DFT-HSE06 gives Ag₂LaZn₃ in P6/mmm, #191 (remark: doubtful: it includes the strain energy of another functional's geometry) a formation enthalpy of -0.30 eV per atom.
In the lab, SrZnO2 (Pnma) shows a band gap of 3.95 eV (nanostructure, optical absorption edge). DFT-r2SCAN predicts that strontium zinc oxide (SrZnO₂) in R3̄m, #166 (-1.2% biaxial strain in the (0001) plane) has a theoretical E_gap of 2.75 eV.
DFT-HSE06 predicts that La₂NiC₂ in I4/mmm, #139 has a volume per atom of 18.7 Å3/atom.
DFT (LDA) predicts that GeSi₆C in R3m, #160 (+1.6% uniaxial strain along [1-100]) has a volume per atom of 17.7 Å3/atom.